{"compound": "SnSiGe2", "space_group": "R3m", "system": "at 2 GPa", "method": "r2SCAN", "cell volume per atom [Å³ per atom]": 24.2}
{"compound": "Mg2Y", "space_group": "Fd-3m", "method": "MACE-MPA-0 (machine-learned potential)", "cell volume per atom [Å³ per atom]": 26.3, "observed": "Mg2Y (P63/mmc): volume 25.47 Å³/atom (diffraction)"}
{"compound": "GaAl2As3", "space_group": "I-4m2", "method": "vdW-DF2", "cell volume per atom [Å³ per atom]": 25.2}
{"compound": "BaGe2Br6", "space_group": "C2/m", "method": "optB88-vdW", "remark": "doubtful: it includes the strain energy of another functional's geometry", "ΔHf [eV atom⁻¹]": -1.39}
{"compound": "MgZn5S3Se3", "space_group": "P3m1", "method": "PET-MAD-S 1.6+D3(BJ) (machine-learned potential)", "remark": "without LO-TO splitting", "highest phonon wavenumber at q = 0 (without LO–TO splitting) [cm^-1]": 376}
{"compound": "CaRe2O8 (calcium perrhenate)", "space_group": "P-3m1", "system": "lattice fixed to that of CaMn2O8", "method": "LDA", "remark": "without LO-TO splitting", "highest phonon wavenumber at q = 0 (without LO–TO splitting) [cm^-1]": 1052}
{"compound": "chalcopyrite CuAlS2", "space_group": "I-42d", "system": "+3% biaxial strain in the (110) plane", "method": "r2SCAN", "computed Eg^dir [eV]": 2.036, "observed": "unstrained CuAlS2 (chalcopyrite, I-42d): band gap 3.5 eV (298 K)"}
{"compound": "Mg2Pb3S5", "space_group": "R-3m", "method": "PBEsol", "remark": "without LO-TO splitting", "highest phonon wavenumber at q = 0 (without LO–TO splitting) [cm^-1]": 317}
{"compound": "YTaN2O", "space_group": "Pmc21", "method": "AM05", "cell volume per atom [Å³ per atom]": 12.5}
{"compound": "YNbO4 (yttrium niobate)", "space_group": "P2/c", "method": "DSH", "computed Eg^dir [eV]": 6.296, "observed": "YNbO4 (monoclinic fergusonite, C2/c): band gap 4.56 eV (powder, 300 K, diffuse reflectance)"}
{"compound": "AlIn2AuO6", "space_group": "P-1", "method": "HSE06", "computed band gap Eg [eV]": 3.42}
{"compound": "Cs2LiAlCl6", "space_group": "Fm-3m", "system": "+2.25% biaxial strain in the (111) plane, other dimensions held", "method": "HSE06", "remark": "without LO-TO splitting", "highest phonon wavenumber at q = 0 (without LO–TO splitting) [cm^-1]": 322}
{"compound": "TlInS2", "space_group": "R3m", "method": "LDA", "me* [m₀]": 0.24}
{"compound": "TiNiCoAl", "space_group": "F-43m", "method": "r2SCAN", "remark": "doubtful: a missing or small moment may come from starting with too little spin, or none; without LO-TO splitting", "highest phonon wavenumber at q = 0 (without LO–TO splitting) [cm^-1]": 342}
{"compound": "Ga5AlN6", "space_group": "Cmmm", "method": "HSE06", "remark": "without LO-TO splitting", "highest phonon wavenumber at q = 0 (without LO–TO splitting) [cm^-1]": 669}
{"compound": "Na2ThBr2I4", "space_group": "C2/m", "method": "PBEsol", "cell volume per atom [Å³ per atom]": 42.2}